PET-OMAD-S (machine-learned potential) run on Sn2CuBa in Cmcm finished: volume = 26.4 Å³ per atom
r2SCAN run on rock salt potassium iodide finished: volume = 44.6 Å³ per atom [observed: volume 44.09 Å³/atom (diffraction)]
B3LYP run on PbMg2SiP4 in I-4 finished: volume = 24.2 Å³ per atom
r2SCAN run on Rh6MnCr in P4/mmm finished: volume = 13.7 Å³ per atom